Simulation summary

Q: What does r²SCAN give for RbCu2VS4 [Ama2]?
A: The cohesive energy is 4.11 eV per atom.

Task: estimate the HSE06 result for tetrahydroxydiboron (H₄B₂O₄) [P2₁/c].
Answer: calculated least direct gap 6.44 eV

Task: estimate the vdW-DF2, Reuss's bound, as under hydrostatic pressure result for niobium triselenide (NbSe₃) [P2₁/m].
Answer: bulk modulus 29 GPa

Task: estimate the r2SCAN0 result for manganese distannide (MnSn₂) [I4/mcm].
Answer: volume 22.3 Å³ per atom
Measurements on MnSn2 (I4/mcm) find a volume of 20.13 Å³/atom (diffraction).

Task: estimate the LDA result for rock-salt YbSe [Fm-3m].
Answer: bulk modulus 66 GPa
As measured, it has a bulk modulus of 61 GPa.

Task: estimate the GGA-PBEsol result for B2 YAu [Pm-3m].
Answer: volume 22.4 Å³ per atom
In experiments on it, the volume is 22.54 Å³/atom (diffraction).

Q: What does r2SCAN0 give for olivine-type lithium nickel phosphate?
A: The calculated band gap is 7.50 eV.
Experiment gives it an optical gap of 5.1 eV (powder, main absorption edge in diffuse reflectance).

Q: What does HSE06+D3 give for α-beryllium hydride [Ibam]?
A: The elastic constant C33 is 102 GPa, the elastic constant C44 is 35.2 GPa and the elastic constant C66 is 29.0 GPa.